DFT results

GeO2 (space group I4_1/amd, No. 141) was studied in HSE, where its calculated lowest direct bandgap equals 4.926 eV. When GeO2 (rutile, P42/mnm) is measured, the band gap is 4.6 eV.
Tl3TaS4 (space group I-43m) was studied in DFT-LDA, where its calculated lowest direct bandgap equals 2.467 eV. As measured, it has an optical gap of 2.6 eV (optical transmittance edge).
Within DFT-LDA, LaOF (space group R-3m, No. 166) (with the lattice vectors of YOF) is found to have a calculated lowest direct bandgap of 4.264 eV.
monoclinic ZrO2 (at 3 GPa) was studied in GGA-PBE, where its calculated lowest direct bandgap equals 3.724 eV. Experiment gives ZrO2 (monoclinic, P21/c) at ambient pressure a smallest direct gap of 5.3 eV (electron energy loss spectroscopy).
MgAl2GeN4 (space group I-4, No. 82) (with the lattice vectors of MgGa2GeN4) was studied in vdW-DF-cx, where its calculated lowest direct bandgap equals 2.510 eV.
B1 PbTe (+1.5% equibiaxial strain in (001)) was studied in GW (G0W0 from PBE), where its calculated lowest direct bandgap equals 1.099 eV. Experimentally, unstrained PbTe (rocksalt, Fm-3m) has a smallest direct gap of 0.32 eV (300 K, direct).
AlAs (+0.8% uniaxial strain parallel to [001]) was studied in GW (G0W0 from PBE), where its calculated lowest direct bandgap equals 2.910 eV. Measurements on unstrained AlAs (cubic, F-43m) find a smallest direct gap of 2.95 eV.
2H-SnS2 (space group P-3m1, No. 164) (+1% equibiaxial strain in (0001)) was studied in HSEsol, where its calculated lowest direct bandgap equals 2.306 eV. Experiment gives unstrained SnS2 (P-3m1) a smallest direct gap of 2.88 eV (optical measurement).